With PBEsol, we obtain for VFe3N (Pm-3m) (remark: doubtful) a volume of 10 Å3/atom.
With PET-OMAD-S (machine-learned potential), we obtain for GeSi4C (P3m1) a formation energy of 0.3 eV per atom.
With PBEsol, we obtain for Y₂PCl₂F (Pmmm) a volume of 24 Å3/atom.
With PBE+U, we obtain for Sr₂VGaO₅ (Ima2) a magnetic moment of 0.0 Bohr magnetons per atom.
Calculations on PbBr₂ (P4₂/mnm) (-1% biaxial strain parallel to (001)) with PBE yield a direction-averaged hole mass m_h (harmonic mean) of 1.241 m0.
Calculations on ScTaO₄ (P4̄m2) with PBEsol (remark: doubtful) yield an electron band mass of 0.65 m0.
With PBEsol, we obtain for a sheet of NbSe₂ (uniaxial strain ε_xx = +1%, x ∥ shortest lattice vector) an electron work function of 5.6 eV.
With PBEsol, we obtain for TiVO₄ (I4̄m2) (-1.2% biaxial strain parallel to (110)) a volume of 11 Å3/atom.
Calculations on orthorhombic ZnGeN₂ (+4.5% biaxial strain parallel to (001)) with PBEsol yield a volume of 12 Å3/atom. When unstrained ZnGeN2 (Pna21) is measured, the volume is 11.40 Å³/atom (diffraction).
With PBEsol, we obtain for Mn3Ru3In2C2 (P4mm) a N(E) within ~0.2 eV of E_F of 0.608 states/eV per atom, a spin polarization ratio near the Fermi energy of -25.21 %, a maximum site-projected spin moment of 2.293 μB and an energy relative to the ordered P4̄m2 structure of 2.405 meV per atom.
With SCAN, we obtain for TiSiO₄ (Cmmm) a direction-averaged hole mass m_h (harmonic mean) of 1.774 m0.
Calculations on Ge3C (P3m1) with PBEsol yield a N(E) within ~0.2 eV of E_F of 0.225 states/eV per atom and an average band velocity magnitude at E_F of 4.633 10⁵ m/s.